1. triclinic Sb4Ta2O11 (space group P-1): r²SCAN calculated minimum direct band gap 3.059 eV
2. orthorhombic RuAl2 (space group Fddd), (001) biaxial strain, ε∥ = +2%, ε⊥ = 0: HSE12 calculated minimum direct band gap 1.829 eV
3. hexagonal ZnSc2HfO6 (space group P-6m2): HSE06 (remark: doubtful) calculated minimum direct band gap 1.189 eV
4. tetragonal K3AlF6 (space group I4/m): r²SCAN calculated minimum direct band gap 7.614 eV
5. FeAsSe (space group P21/c): PBEsol calculated minimum direct band gap 0.647 eV [measured: band gap 0.6 eV (arsenopyrite type, ceramic, thermal gap, from data at 600-900 K, resistivity versus temperature)]
6. tetragonal LiAg2TaSe4 (space group I-4): HSE06 calculated minimum direct band gap 2.528 eV, harmonic average of the effective mass of holes over crystal directions 0.861 m_e
7. wolframite-type MgMoO4 (space group P2/c): HSE06 calculated minimum direct band gap 3.923 eV, 50th-percentile optical transition energy 7.669 eV [measured: MgMoO4 (C2/m): optical gap 4.97 eV (the energy at which the edge's Urbach tails converge, from 100 to 500 K, by optical absorption, on a single crystal)]
8. monoclinic C28H18N2O2 (space group P2_1/c), pressurized to 6 GPa: MN15 calculated minimum direct band gap 2.041 eV [measured: C28H18N2O2 (P21/c): optical gap 1.7 eV (film, UV-vis absorption edge)]
9. tetragonal SrNbNO2 (space group P4/mmm): HSE06 calculated minimum direct band gap 1.114 eV [measured: SrNbNO2 (alloy, I4/mcm): band gap 1.9 eV (optical absorption edge)]
10. tetragonal Al4SnSiTe2 (space group I-4), (001) biaxial strain, ε∥ = +2%, ε⊥ = 0: SOGGA11-X calculated minimum direct band gap 3.140 eV
11. trigonal Sn3S2Se4 (space group P3m1): HSEsol calculated minimum direct band gap 1.657 eV
12. monoclinic LiNb13O33 (space group C2/m), [100]–[010] shear strain: +1.5%: HISS (remark: doubtful: the cells may differ in a second way, such as a distortion that only some of them made, so their differences needn't come from the stated change) calculated minimum direct band gap 4.466 eV, harmonic average of the effective mass of holes over crystal directions 6.745 m_e
13. TiNiGe half-Heusler, uniaxial [111] strain of +0.8%: LDA calculated minimum direct band gap 1.306 eV
14. orthorhombic InGaTe3 (space group Cmc2_1): HSE06+D3 calculated minimum direct band gap 1.254 eV
15. ZnIn2SnN4 (space group Pm), on the lattice of ZnGa2SnN4: HSE06 calculated minimum direct band gap 1.053 eV
16. trigonal Zr4SnS7Se3 (space group P3m1): HSE06+D3(BJ) calculated minimum direct band gap 1.835 eV